Simulation summary

compound & space group & case & measured & method & result \\
\hline
HfTiTa₄ & F-43m, cubic & - & - & PBEsol & lowest ω_opt(Γ) (< 0 if imaginary) 25.74 cm-1 \\
SrSnSeO6 & P312 & - & - & r2SCAN+D3(BJ) & lowest ω_opt(Γ) (< 0 if imaginary) 125.8 cm-1; average ε∞ 3.335; n∞ (orientational average) 1.826; extraordinary minus ordinary refractive index -0.170 \\
BaInAlGe₂ & P3m1, trigonal & - & - & PET-OMAD-S (machine-learned potential) & lowest ω_opt(Γ) (< 0 if imaginary) 54.05 cm-1 \\
Cd₅HgTe₆ & P31m, trigonal & - & - & r2SCAN & lowest ω_opt(Γ) (< 0 if imaginary) 25.21 cm-1; directionally averaged lattice thermal conductivity κL at 300 K 1.905 W/mK; κph ∥ c at 300 K 2.135 W/mK; average κL at 300 K (isotopically pure) 1.913 W/mK \\
Al₃PAs₂ & I-4m2, tetragonal & - & - & GFN1-xTB (tight binding) & lowest ω_opt(Γ) (< 0 if imaginary) 62.26 cm-1 \\
Al₅AsSb₄ & R3m, rhombohedral & - & - & PBEsol & lowest ω_opt(Γ) (< 0 if imaginary) 37.38 cm-1 \\
ScB3As4 & P-4m2 & - & - & HSE06 & lowest ω_opt(Γ) (< 0 if imaginary) -28.78 cm-1 \\
CoPtCu & P4/nmm, tetragonal & - & - & HSE06 & lowest ω_opt(Γ) (< 0 if imaginary) 60.23 cm-1 \\
NaCuC₂ & P4/mmm, tetragonal & - & - & MACE-MPA-0 (machine-learned potential) & lowest ω_opt(Γ) (< 0 if imaginary) 116.4 cm-1 \\
Au₃SF₂ & Immm, orthorhombic & +2.4% uniaxial strain along [100] & - & rVV10 & lowest ω_opt(Γ) (< 0 if imaginary) -115.1 cm-1 \\
NaCa₄B₃N₆ & Im-3m, cubic & - & - & SG4 & lowest ω_opt(Γ) (< 0 if imaginary) 112.6 cm-1; average ε∞ 4.385; n∞ (orientational average) 2.094; extraordinary minus ordinary refractive index 0.000 \\
ZrPt₂S₃Se₃ & Cm, monoclinic & - & - & r2SCAN+D3(BJ) & lowest ω_opt(Γ) (< 0 if imaginary) 26.70 cm-1 \\
La₂Ru₄ZnSn₃ & P-4m2, tetragonal & - & - & PBEsol & lowest ω_opt(Γ) (< 0 if imaginary) -50.99 cm-1 \\
CsBe4P3 & P4/mmm & -1% uniaxial strain along [100] & - & r2SCAN & lowest ω_opt(Γ) (< 0 if imaginary) 72.94 cm-1 \\
NaTlSe₂S & Cm, monoclinic & - & - & PBEsol & lowest ω_opt(Γ) (< 0 if imaginary) 46.80 cm-1 \\
BaCa₃Se₄ & Cmmm, orthorhombic & on the lattice of BaCa3S4 & - & r2SCAN & lowest ω_opt(Γ) (< 0 if imaginary) 70.36 cm-1; average ε∞ 5.377; n∞ (orientational average) 2.319 \\
ScZr₂Al₆ & P6/mmm, hexagonal & - & - & PET-OMat-S (machine-learned potential) & lowest ω_opt(Γ) (< 0 if imaginary) 117.5 cm-1 \\
SrHSI & P6₃mc, hexagonal & - & - & r2SCAN & lowest ω_opt(Γ) (< 0 if imaginary) 39.25 cm-1 \\
BaCu₂Al & R-3m, rhombohedral & +1.5% uniaxial strain along [0001] & - & HSE06 & lowest ω_opt(Γ) (< 0 if imaginary) 50.77 cm-1 \\
perovskite lanthanum indate & - & -0.75% uniaxial strain along [100] & - & PBEsol & lowest ω_opt(Γ) (< 0 if imaginary) 66.63 cm-1; average ε∞ 4.943; n∞ (orientational average) 2.223 \\
In₃AlP₄ & P3m1, trigonal & - & - & PBEsol & lowest ω_opt(Γ) (< 0 if imaginary) 44.73 cm-1; directionally averaged lattice thermal conductivity κL at 300 K 31.73 W/mK; phonon thermal conductivity κph in the plane normal to c at 300 K 35.08 W/mK; κph ∥ c at 300 K 25.04 W/mK; average κL at 300 K (isotopically pure) 31.85 W/mK \\
boron nitride (BN) & P-6m2, hexagonal & -1.5% uniaxial strain along [1-100] & - & GFN1-xTB (tight binding) & lowest ω_opt(Γ) (< 0 if imaginary) 11.25 cm-1 \\
Al₄P₃As & Amm2, orthorhombic & - & - & r2SCAN & lowest ω_opt(Γ) (< 0 if imaginary) 92.94 cm-1; directionally averaged lattice thermal conductivity κL at 300 K 56.97 W/mK; average κL at 300 K (isotopically pure) 56.97 W/mK \\
Hf₃FeAl₄ & P4/mmm, tetragonal & - & - & HSE06 & lowest ω_opt(Γ) (< 0 if imaginary) 68.65 cm-1 \\
ZnB₂SiO₆ & R-3, rhombohedral & - & - & r2SCAN & lowest ω_opt(Γ) (< 0 if imaginary) 181.1 cm-1 \\
V₂MoCr & Fm-3m, cubic & +1.5% uniaxial strain along [110], other dimensions held & - & MACE-MPA-0 (machine-learned potential) & lowest ω_opt(Γ) (< 0 if imaginary) 233.4 cm-1 \\
calcium orthovanadate (Ca₃V₂O₈) & C2/m, monoclinic & - & Ca3V2O8 (R3c): refractive index 1.89 (single crystal) & PBEsol & lowest ω_opt(Γ) (< 0 if imaginary) -51.98 cm-1; average ε∞ 3.997; n∞ (orientational average) 1.999 \\
Zr₂CO & R-3m, rhombohedral & - & - & HSE06 & lowest ω_opt(Γ) (< 0 if imaginary) 183.9 cm-1 \\
beryllium peroxide (BeO₂) & Pa-3, cubic & - & - & PBEsol & lowest ω_opt(Γ) (< 0 if imaginary) 374.9 cm-1; average ε∞ 3.839; n∞ (orientational average) 1.959; extraordinary minus ordinary refractive index 0.000 \\
MgCdHgSe₃ & P-4m2, tetragonal & - & - & r2SCAN & lowest ω_opt(Γ) (< 0 if imaginary) 19.87 cm-1; directionally averaged lattice thermal conductivity κL at 300 K 1.273 W/mK; phonon thermal conductivity κph in the plane normal to c at 300 K 1.590 W/mK; κph ∥ c at 300 K 0.640 W/mK; average κL at 300 K (isotopically pure) 1.290 W/mK \\
10H-zinc(II) sulfide & - & - & ZnS (F-43m): refractive index 2.37 (at 589 nm); ZnS (phase not stated): electronic permittivity 5.07 (square of refractive index, labelled sodium D line); ZnS (wurtzite, P63mc): size of the birefringence 0.004 (single crystal, at 1400 nm) & r2SCAN+D3(BJ)-ATM & lowest ω_opt(Γ) (< 0 if imaginary) 27.80 cm-1; average ε∞ 5.424; n∞ (orientational average) 2.329; extraordinary minus ordinary refractive index 0.005 \\
Au₂AgZn & P4/mmm, tetragonal & at 6 GPa & - & AM05 & lowest ω_opt(Γ) (< 0 if imaginary) 74.64 cm-1 \\